Q: What does r²SCAN give for Ruddlesden-Popper Ba2O4Sn (-1.6% (001) biaxial strain)?
A: The calculated band gap is 3.6 eV.

Task: estimate the HSE result for Mg2V2O7 [C2/m] (-0.5% biaxial strain in the (100) plane).
Answer: calculated band gap 4.0 eV

Task: estimate the HISS result for GePbSi2Sn4 [I-4] (remark: doubtful).
Answer: calculated band gap 0.4 eV

Task: estimate the HSE result for ordered Ba0.5Ca0.5As [P-6m2] ([1-100] axis strained uniaxially by -1%).
Answer: calculated band gap 0.5 eV

Task: estimate the r²SCAN result for CdCrF6 [R-3].
Answer: calculated band gap 0.7 eV

Q: What does GGA-PBEsol give for MoSi2 [P4/mmm] (cell parameters taken from FeSi2)?
A: The calculated band gap is 0.0 eV.

Task: estimate the HISS+SOC result for SrPtPdZn [R3m].
Answer: calculated band gap 0.0 eV

Q: What does HSE give for Nb2W [P-3m1]?
A: The calculated band gap is 0.0 eV.

Q: What does HSE give for BiMnRu2 [Fm-3m]?
A: The calculated band gap is 0.0 eV.

Task: estimate the evGW0@r2SCAN result for BaCaHf2O6 [Imm2].
Answer: calculated band gap 6.1 eV

Q: What does HISS+SOC give for CdHg5Se3Te3 [P3m1] (remark: doubtful: the gap is so narrow that the bands may be crossed or inverted)?
A: The calculated band gap is 0.1 eV.

Q: What does HSE give for AlP [I4/m] (under 1 GPa) (remark: doubtful: the cell isn't fully relaxed)?
A: The calculated band gap is 0.0 eV.
In experiments on AlP (F-43m) at ambient pressure, the band gap is 2.52 eV.

Q: What does HSE give for ordered In0.125Ga0.625Al0.25Sb [R3m]?
A: The calculated band gap is 0.5 eV.

Q: What does HSE give for C2SiTi [Pmn21]?
A: The calculated band gap is 1.8 eV.

Task: estimate the MN15 result for BiBrZn [Cmcm].
Answer: calculated band gap 1.4 eV

Q: What does r2SCAN-L give for AgAu2Ga [I4/mmm] (cell parameters taken from Pt2AgGa)?
A: The calculated band gap is 0.0 eV.

Task: estimate the TASK result for N2ScY [Pmmn].
Answer: calculated band gap 0.9 eV

Task: estimate the r2SCAN+SOC result for Au9NiPt2 [C2/m] (+3% (001) biaxial strain, out-of-plane dimension fixed).
Answer: calculated band gap 0.0 eV

Q: What does LDA give for AgNi5 [Cmmm]?
A: The calculated band gap is 0.0 eV.

Task: estimate the PBEsol+SOC result for Fe2Gd2Mn [Immm] (under 7.5 GPa).
Answer: calculated band gap 0.0 eV

Task: estimate the LDA result for BiKMg [P4/nmm] (under 2 GPa).
Answer: calculated band gap 0.7 eV
In experiments on BiKMg (P4/nmm) at ambient pressure, the band gap is 0.02 eV (single crystal, 5.2 K, scanning tunnelling spectroscopy).

Q: What does HSE give for CNbRuW [P-6m2]?
A: The calculated band gap is 0.0 eV.

Q: What does r²SCAN give for BaCu2In [R-3m]?
A: The calculated band gap is 0.0 eV.

Task: estimate the r2SCAN+D3(BJ)-ATM result for BeCd3Te4 [P3m1].
Answer: calculated band gap 1.5 eV